Computed values

NiTi<sub>2</sub> in #225 / PET-OMat-S (machine-learned potential) / mean atomic volume 16.6 A^3/atom [experimental value: NiTi2 (Fd-3m): volume = 15.11 Å³/atom (diffraction)]